Simulation summary

compound & symmetry & system & theory & result & experimental value \\
\hline
La4Mg7Ge6 & C2/m & - & DFT (PBEsol) & mean atomic volume 23.2 Å³ per atom & volume 23.76 Å³/atom (296 K, diffraction) \\
zircon (ZrSiO4) & - & - & r2SCAN0 & heat of formation -3.51 eV/atom & formation enthalpy -2035.5 kJ/mol (zircon, 298 K, drop solution calorimetry) \\
InGaSe2 & P3m1 & - & rev-vdW-DF2 & heat of formation -0.40 eV/atom & - \\
CaYRh2 & P4/mmm & - & r2SCAN+rVV10 & mean atomic volume 19.6 Å³ per atom & - \\
Nb54S & P4/mmm & no spin & r2SCAN meta-GGA & mean atomic volume 18.1 Å³ per atom & - \\
CrGeS3 & R-3 & - & r2SCAN+rVV10 & largest local moment 2.75 μB; saturation magnetisation μ_0M_s 0.00 T; ferromagnetic stabilization energy relative to the lowest competing magnetic order -3 meV per magnetic atom & - \\
Ti3P-type Nb3Si & P42/n & - & r2SCAN meta-GGA & elongation ratio of the Wulff shape 1.06; flatness of the equilibrium crystal shape 1; area fraction of the dominant facet family in the Wulff shape 30 %; mean surface energy of the equilibrium morphology 2.43 J m⁻²; 5 nm particle formation energy -0.159 eV/atom; degree of sphericity of the equilibrium crystal habit 0.96 & - \\
(10-14) LuZrN2 surface & R-3m & - & r2SCAN meta-GGA & work function 1.85 eV & - \\
V64Si31C32Sb & P-6m2 & - & DFT (PBEsol) & volumetric mass density 5.43 g/cm³; energy above the convex hull of competing phases 25 meV atom⁻¹; density of states at the Fermi level 0.64 per eV per atom & - \\
SrCu2O2 & I41/amd & NSP calculation & r2SCAN meta-GGA & heat of formation -1.53 eV/atom & - \\
AlS & R3m & Cu_i & the study of a defect (r2SCAN+rVV10, against HSE06's band edges) & defect formation enthalpy at mid-gap EF under the growth conditions most favourable to the defect 1.32 eV; formation energy of the interstitial with the Fermi level at midgap, referenced to the pure element 0.73 eV & - \\
ZnBeSe2 & I-42d & - & an optimally tuned hybrid with spin-orbit coupling & calculated electronic band gap 4.02 eV & - \\